Simulation summary

Formula, Symmetry, Case, Theory, Remark, ΔE_f [eV atom⁻¹], experimental value
Al4NPAs2, I-4, -, PBE+D4, -, -0.64, -
HfTaCSi, R3m, -, LDA, doubtful: it includes the strain energy of another functional's geometry, -0.60, -
ordered SnS1.5Se0.5, P3m1, -, optB86b-vdW, doubtful: it includes the strain energy of another functional's geometry, -0.24, -
Mg2CoAg, P4/mmm, -, r2SCAN, doubtful: it includes the strain energy of another functional's geometry, 0.08, -
BaSb2, Cmmm, -, PBE, -, -0.65, -
Ba3HfSn2O9, P4/mmm, -, PBE, -, -2.61, -
C14 WFe2, -, -, rSCAN, doubtful: it includes the strain energy of another functional's geometry, 0.21, -
WC-type niobium nitride, P-6m2, -, PET-MAD-S 1.6 (machine-learned potential), -, -1.37, NbN (phase not stated): formation enthalpy = -237.7 kJ/mol (298 K)
NaAu3S2, Fd-3m, -, LDA, -, -0.23, -
SrPbCl4, R-3m, -, LDA, -, -2.19, -
ordered Ta0.75Nb0.25C, Cmmm, -, PBE, -, -0.64, -
Pt3Zn3Sn2, Pm, -, PBEsol, -, -0.38, -
YAg2, I4/mmm, -, r2SCAN, doubtful: it includes the strain energy of another functional's geometry, -0.34, formation enthalpy = -79.8 kJ/mol (high-temperature direct synthesis calorimetry)
TlFeO3, R-3c, ferromagnetically ordered, rVV10, doubtful: it includes the strain energy of another functional's geometry, -1.08, -
Cr6ZnGeC2, P4/mmm, -, PBEsol, -, 0.04, -
ScIn3O6, R3, -, RPBE, doubtful: it includes the strain energy of another functional's geometry, -1.82, -